DFT results

PET-OMAD-S (machine-learned potential) predicts that ordered Mg0.75Zn0.25O (#221) has a bulk modulus of 173 GPa.
PBEsol predicts that MoCoRhCu (#119) has a bulk modulus of 260 GPa.
LDA gives L12 Pd3Sn (#221) a bulk modulus of 196 GPa.
PBEsol gives IrCuAl2 (#123) a bulk modulus of 181 GPa.
When FeSe2 (Pnnm) is measured, the bulk modulus is 121.6 GPa (marcasite-type orthorhombic, single crystal, 300 K, single-crystal X-ray microdiffraction in diamond anvil cell). PBEsol predicts that marcasite-type FeSe2 (#58) has a bulk modulus of 139 GPa.
MACE-MPA-0 (machine-learned potential) predicts that HfZrCN (#156) has a bulk modulus of 241 GPa.
PBEsol gives B2 YAu (Pm-3m) a bulk modulus of 97 GPa.
r2SCAN predicts that TiMo3 (#123) has a bulk modulus of 230 GPa.
In the lab, InN (wurtzite, P63mc) shows a bulk modulus of 125.5 GPa (fitted with unusually high pressure derivative 12.7, angle-dispersive X-ray diffraction). PBEsol predicts that wurtzite InN (+1.2% (0001) biaxial strain) has a bulk modulus of 127 GPa.
In the lab, ScSb (Fm-3m) shows a bulk modulus of 58 GPa. PET-OMat-S (machine-learned potential) predicts that rock-salt ScSb (#225) has a bulk modulus of 64 GPa.
As measured, BP (F-43m) at ambient pressure has a bulk modulus of 169 GPa. PBEsol gives zinc-blende BP (at p = 10 GPa) a bulk modulus of 206 GPa.
PET-MAD-S 1.6 (machine-learned potential) gives AlIrAgCu (P3m1) a bulk modulus of 147 GPa.
PBEsol gives Zn4SeO3 (#215) a bulk modulus of 114 GPa.
MACE-MPA-0 (machine-learned potential) predicts that NiRhAl2 (#123) has a bulk modulus of 186 GPa.
PBEsol predicts that RuNiSi4 (#123) has a bulk modulus of 170 GPa.
PBEsol gives ordered In0.5Ga0.5N (#156) (-3% (0001) biaxial strain) a bulk modulus of 184 GPa.
PET-OMAD-S (machine-learned potential) predicts that Nb2Fe2SbAs (#115) has a bulk modulus of 171 GPa.
PET-OMAD-S+D3(BJ) (machine-learned potential) gives Li8SeO3 (#221) a bulk modulus of 66 GPa.
PBEsol predicts that SrGaGeH (#156) (+0.5% (0001) biaxial strain) has a bulk modulus of 51 GPa.
SevenNet-l3i5 (machine-learned potential) gives NaInF2 (#166) a bulk modulus of 30 GPa.
PBEsol predicts that AlIn3N4 (P-43m) has a bulk modulus of 150 GPa.
PBEsol predicts that InAl2N3 (#156) has a bulk modulus of 174 GPa.
PBEsol predicts that ScGaAlN3 (#156) has a bulk modulus of 231 GPa.
PET-OMAD-S (machine-learned potential) gives L12 Pd3Pt (Pm-3m) a bulk modulus of 220 GPa.
PBEsol gives YZn5 (#191) a bulk modulus of 94 GPa.
MACE-MPA-0 (machine-learned potential) gives NiCuSn (#107) a bulk modulus of 117 GPa.
PBEsol predicts that L21 ScCu2Al has a bulk modulus of 118 GPa.
When C (Fd-3m) is measured, the bulk modulus is 442 GPa (diamond, ultrasonic measurement). PBE gives C (#227) a bulk modulus of 433 GPa.
Measurements on ZrO2 (P21/c) find a bulk modulus of 210 GPa (ZrO2 type, 7-coordinated). PET-OMAD-S (machine-learned potential) predicts that monoclinic ZrO2 (P21/c) has a bulk modulus of 157 GPa.
PBEsol gives NaYS2 (#166) a bulk modulus of 49 GPa.
PBEsol gives GeSiC2 (R3m) a bulk modulus of 182 GPa.
PBEsol gives ordered Mo0.25W0.75 (#225) a bulk modulus of 316 GPa.